Calculated properties

Formula & Symmetry & System & Theory & Remark & Result & experimental value \\
\hline
Ti4SeTe7 & P3m1 & on the lattice of Mo4SeTe7 & rev-vdW-DF2 & - & electronic DOS in a window of about ±0.4 eV centered on the Fermi energy 0.834 states/eV per atom & - \\
CNbSiTa & No. 160 & with the lattice vectors of HfTaCSi & DFT-PBE & - & mean nearest-neighbour distance 2.354 Å; average Nb-site bond length (3 nearest neighbors) 2.208 Å & - \\
TaReS3Se & P3m1 & - & DFT (LDA) & - & electronic DOS in a window of about ±0.2 eV centered on the Fermi energy 0.707 states/eV per atom; largest on-site spin moment 0.000 μB & - \\
CuLaOSe & No. 129 & biaxially strained by -0.8% in the (001) plane & MACE-MPA-0+D3(BJ) (machine-learned potential) & - & volume per atom 17.5 Å3/atom & unstrained CuLaOSe (P4/nmm): volume = 18.19 Å³/atom (diffraction) \\
InGaNAs & R3m & +2% biaxial strain in the (11-20) plane, other dimensions held & PET-OMat-S (machine-learned potential) & - & energy difference ΔE with respect to the unstrained lattice 7.249 meV per atom; average in-plane stress (tensile positive) 2.814 GPa & - \\
alpha-quartz BeF$_2$ & No. 152 & (0001) plane strained biaxially by +1.5%, remaining dimensions unchanged & DFT-PBEsol & - & energy difference ΔE with respect to the unstrained lattice -0.126 meV per atom; average in-plane stress (tensile positive) 0.683 GPa & - \\
ordered Mg$_{0.5}$Cd$_{0.5}$F$_2$ & No. 65 & biaxially strained by -3% in the (010) plane & PET-OMAD-S (machine-learned potential) & - & lowest optical phonon frequency at Γ (imaginary shown as negative) -89.26 cm-1 & - \\
GaNbO$_6$Pb$_2$ & No. 123 & biaxially strained by +0.5% in the (100) plane & DFT-PBEsol & - & calculated smallest direct gap 1.173 eV & - \\
AgAl$_6$Cu & No. 123 & biaxially strained by -0.8% in the (001) plane & DFT-PBE & - & electronic DOS in a window of about ±0.2 eV centered on the Fermi energy 0.340 states/eV per atom & - \\
LaLiOS & No. 129 & - & CHGNet 0.3.0 (machine-learned potential) & - & volume per atom 17.5 Å3/atom & - \\
BiC$_2$V & No. 186 & biaxially strained by -1.2% in the (0001) plane & PBE+D3(BJ) & without LO-TO splitting & top zone-centre optical mode 734 cm-1 & - \\
ordered HgS$_{0.75}$Te$_{0.25}$ & No. 121 & ordered I$\bar{4}$2m structure & SevenNet-l3i5 (machine-learned potential) & - & ΔE vs. P$\bar{4}$m2 order 2.408 meV per atom & - \\
CGe$_3$Si$_4$ & No. 38 & +0.8% uniaxial strain parallel to [010] & rVV10 & - & calculated band gap 0.00 eV & - \\
NbO$_6$Rb$_2$Ta & No. 123 & with the lattice vectors of K$_2$TaNbO$_6$ & DFT-PBE & - & calculated band gap 1.58 eV & - \\
alpha-CaGe$_2$ & - & biaxially strained by +3% in the (0001) plane & DFT-PBEsol & - & out-of-plane strain ε$_⊥$ for the (0001) orientation -2.102 % & - \\
ordered Si$_{0.5}$Ge$_{0.5}$ & No. 44 & biaxially strained by +0.5% in the (010) plane & GFN1-xTB (tight binding) & - & energy difference ΔE with respect to the unstrained lattice 0.520 meV per atom; average in-plane stress (tensile positive) 0.724 GPa & - \\
Ba$_2$O$_9$SrTi$_3$ & No. 99 & biaxially strained by +1.2% in the (001) plane & DFT-PBEsol & - & volume per atom 12.6 Å3/atom & - \\
ordered In$_{0.75}$Ga$_{0.25}$P & No. 38 & under +2.25% shear between [100] and [010] & MACE-MPA-0 (machine-learned potential) & - & lowest optical phonon frequency at Γ (imaginary shown as negative) 57.87 cm-1 & - \\
GeNiPd & No. 129 & - & WC & doubtful & electronic DOS in a window of about ±0.2 eV centered on the Fermi energy 0.155 states/eV per atom & - \\
In4AlBN6 & P3m1 & - & DFT-PBEsol & - & unit cell dimension a 3.360 Å; unit-cell edge length c 16.09 Å; density ρ 6.131 g cm⁻³; mean nearest-neighbour distance 1.948 Å; d$_{min}$(In–first shell) 2.109 Å; maximum first-shell In–neighbour separation r$_{max}$ 2.169 Å & - \\
CrMnTe$_2$ & No. 164 & - & DFT-PBEsol & - & density ρ 7.220 g cm⁻³; mean nearest-neighbour distance 2.756 Å; unit cell dimension a 4.077 Å; unit-cell edge length c 5.786 Å; shortest Cr–X distance (X any atom) 2.749 Å & - \\
inverse Heusler Mn2CoGe & F-43m & - & r²SCAN+rVV10 & - & total magnetic moment per atom 1.99 μB/atom & saturation moment per atom = 0.7475 μB (polycrystal, 5 K, SQUID) \\
YSc2AlN4 & I-4m2 & - & DFT-PBE & - & conduction-band effective mass 0.22 m0 & - \\
AlO$_6$Sb$_2$Ti & No. 25 & - & DFT-r2SCAN & - & electronic DOS in a window of about ±0.2 eV centered on the Fermi energy 0.127 states/eV per atom; spin polarisation near the Fermi level 68.10 %; largest on-site spin moment 0.629 μB & - \\